DFT results

Crystal; Space group; Case; Theory; Remark; Atomic volume [A^3/atom]; expt.
Bi₂O₆Sr; P3̄1m; biaxial ε_∥ = +1.5%, (101̄0) plane; DFT (PBEsol); -; 16; unstrained Bi2O6Sr (P-31m): volume 15.77 Å³/atom (diffraction)
GaHf₂Mn₃; R3̄m; -; HISS; -; 15; -
Br₃Cl₃Cs₂Te; Cm; -; DFT (PBEsol); doubtful: it relaxed to a cell whose proportions differ from the given one's by over 8%; 34; -
AsAu₂Ba₂P; Amm2; -; DFT (PBEsol); doubtful: it relaxed to a cell whose proportions differ from the given one's by over 8%; 26; -
Al₆Co₄NbTa; I4/mmm; biaxial ε_∥ = -1%, (100) plane; HSE06 hybrid DFT; -; 13; -
ordered BaS₀.₂₅Se₀.₇₅; Pmmm; -; WC; -; 34; -
Cl₂GaI; C2/m; pressure: 6 GPa; r2SCAN+D3(BJ); -; 26; -
CuGaLaNi; R3m; -; HSE12s+SOC; -; 19; -
Cd₂S₃Zn; P3̄m1; -; r2SCAN+D3(BJ)-ATM; -; 19; -
MoVB4; Immm; -; PET-OMat-S (machine-learned potential); -; 8; -
BiBr₆CsSr; P312; -; DFT-LDA; doubtful: it relaxed to a cell whose proportions differ from the given one's by over 8%; 39; -
PtRh₂Ru; I4̄m2; uniaxial strain ∥ [001]: +0.5%; PET-OMat-S (machine-learned potential); -; 14; -
MnO₆Sn₂Zn; R3; -; HISS; -; 12; -
tetragonal OPb; -; uniaxial strain ∥ [001]: +1.5%; DFT-LDA; -; 19; unstrained OPb (P4/nmm): volume 19.83 Å³/atom (295 K, diffraction)
BMg₂; P3̄m1; -; DFT (PBEsol); -; 16; -
Zr3RuCd2; P4/mmm; -; r2SCAN meta-GGA; -; 20; -
Si5Sn; P3m1; -; DFT (PBEsol); -; 22; -
In2AlP2As; P-3m1; -; r2SCAN meta-GGA; -; 20; -
CdCsF₄Tl; I4mm; -; DFT (PBEsol); -; 20; -
L10 IrTa; -; -; DFT-LDA; -; 15; IrTa (Pmma): volume 15.47 Å³/atom (diffraction)
Cd₂O₃Zn; Cc; pressure: 5 GPa; r2SCAN+D4; -; 14; -
Co₃N; P6̄m2; -; r2SCAN meta-GGA; -; 9; -
MgS2O6; R3; -; SCAN+rVV10; -; 13; -
Ba3Sn2S7; I4/mmm; -; optB88-vdW; -; 28; Ba3Sn2S7 (P21/c): volume 28.70 Å³/atom (diffraction)